r²SCAN gives ordered Hf0.5Ti0.5In0.5Al0.25Ga0.25 [No. 25] (2/2 superlattice) an atomic volume of 19 A^3/atom.
PBEsol predicts that ZnMgC [No. 123] (4/4 superlattice) has an atomic volume of 12 A^3/atom.
PET-OMAD-S (machine-learned potential) predicts that chalcopyrite ZnSnAs2 [I-42d] has an atomic volume of 25 A^3/atom. Measurements on it find a volume of 25.04 Å³/atom (diffraction).
r²SCAN predicts that Ga2InAsPSb [No. 25] (1/1 superlattice) has an atomic volume of 26 A^3/atom.
r²SCAN gives Ba3STe2 [P-3m1] an atomic volume of 40 A^3/atom.
PET-MAD-S 1.6 (machine-learned potential) gives ordered BaAl0.5Ga0.5SnH [No. 156] (1/1 superlattice) an atomic volume of 24 A^3/atom.
PET-OMAD-S (machine-learned potential) predicts that A15 V3Pd [Pm-3n] has an atomic volume of 13 A^3/atom. Experiment gives V3Pd (Pm-3n) a volume of 13.96 Å³/atom (diffraction).
SevenNet-0 (machine-learned potential) predicts that RuNiSrSiGe [No. 44] (1/1 superlattice) has an atomic volume of 19 A^3/atom.
PBEsol predicts that RbCs2Cu3P2 [R-3m] has an atomic volume of 27 A^3/atom.
r²SCAN gives Sr2Ag2PBi [No. 156] an atomic volume of 27 A^3/atom.
PBEsol predicts that Sc3B [R-3m] has an atomic volume of 20 A^3/atom.
SOGGA gives Cd2ScLaCs2S6 [No. 12] (1/1 superlattice) an atomic volume of 27 A^3/atom.
HSE06 gives ScRbSe2 [No. 160] an atomic volume of 28 A^3/atom.
HISS gives Cu2Pt3 [No. 166] an atomic volume of 14 A^3/atom.
PBEsol gives ordered YAgSi0.5Ge0.5 [No. 187] (1/1 superlattice) an atomic volume of 20 A^3/atom.
r²SCAN predicts that aluminium arsenide [No. 136] has an atomic volume of 24 A^3/atom. Measurements on AlAs (F-43m) find a volume of 22.67 Å³/atom (diffraction).